Calculations on CaLi₂O₂ (P3̄m1) with r2SCAN yield an electronic dielectric permittivity εel (r2SCAN meta-GGA) of 3.13.
Calculations on interstitial H in CoDySi₃ (I4mm) with r2SCAN (remark: 4f moments left out) yield a binding energy of an extra hydrogen atom to the host lattice of -0.64 eV, an excess volume of the cell with one added H atom over the pristine cell of 2.9 Å^3 and a total magnetic moment of the cell with one extra H atom relative to the pristine cell of 0.00 μ_B.
Calculations on SiB₃CP₃ (P3m1) with HSE06 yield a calculated direct gap Eg^dir of 3.59 eV.
Calculations on Ni₂CsSe₂ (I4/mmm) with PBE yield a mean atomic volume of 23.4 Å3/atom.
Calculations on delafossite LaCuO2 (R-3m) with r2SCAN yield a mean atomic volume of 18.1 Å3/atom. As measured, it has a volume of 18.10 Å³/atom (diffraction).
With r2SCAN, we obtain for Na₅ICl₄ (I4/m) a mean atomic volume of 24.5 Å3/atom.
Calculations on the (130) surface plane of silver copper sulfide (Cmcm) with r2SCAN (remark: on (130), nearest to Ag and S) yield a r²SCAN barrier height Eb for dissociative chemisorption of gaseous H₂ of 1.40 eV and a transition-state energy ETS for dissociative adsorption of H₂ (r²SCAN) of 1.40 eV.
With r2SCAN, we obtain for Pb₂Cs₂O₃ (I2₁3) a calculated energy band gap of 2.09 eV.
With LDA, we obtain for Zr on nitride planes Al·Al·Al·Al·Ga·Ga·Ga on GaN at +0.5% strain, In in channel plane 4 (remark: planes in order from the GaN) a sheet carrier density of 14.8 10¹²/cm², an average barrier height of 1.31 eV, a minimum nitride-plane buckling Δz_min of 0.54 angstrom, a depth of the confined electron gas of 7.55 angstrom and a subband level spacing ΔE_sub of 0.961 eV.
Calculations on SnPbAu (P6₃mc) with r²SCAN+rVV10 yield a mean atomic volume of 27.0 Å3/atom.
With r²SCAN+rVV10, we obtain for the (100) surface plane of BaSiH₂ (Pnma) a surface energy σ of 0.69 J/m².
Calculations on SnMgI₄ (C2/m) with r²SCAN+rVV10 yield a calculated energy band gap of 2.32 eV.